Lu$_{2}$TaNbN$_{4}$O$_{2}$ [Pm, monoclinic] by PBEsol => atomic volume 12.6 A^3/atom
Mg$_{4}$Pt$_{3}$In [P4/mmm, tetragonal] by PET-OMat-S (machine-learned potential) => atomic volume 17.3 A^3/atom
stibnite Sb$_{2}$S$_{3}$, +1.5% uniaxial strain parallel to [001] by r2SCAN+D3(BJ) => atomic volume 24.7 A^3/atom [measured: unstrained Sb2S3 (Pnma): volume = 24.37 Å³/atom (diffraction)]
Co3Ni3Ge2Si2 [Cm] by PBEsol => atomic volume 12.0 A^3/atom